First-principles data

Task: estimate the DFT (PBEsol) result for hcp zinc metal (space group P6<sub>3</sub>/mmc, hexagonal) (ε_[0001] = +2%, uniaxial).
Answer: volume 14.5 Å³/atom
Experiment gives unstrained Zn (P63/mmc) a volume of 15.21 Å³/atom (diffraction).

Q: What does AM05 give for fluorite-type nickel disilicide?
A: The K<sub>0</sub> is 163 GPa.

Task: estimate the revPBE result for aluminium sulphide (Al<sub>2</sub>S<sub>3</sub>) (space group R-3c, rhombohedral) (biaxially strained by +1.5% in the (0001) plane).
Answer: calculated E<sub>g</sub> (direct) 2.885 eV
Experiment gives unstrained Al2S3 (α, P61) a band gap of 4.1 eV (300 K).

Task: estimate the r2SCAN meta-GGA result for BaSrTi2O6 (space group Cm) (+4.5% biaxial strain in the (001) plane).
Answer: volume 13.2 Å³/atom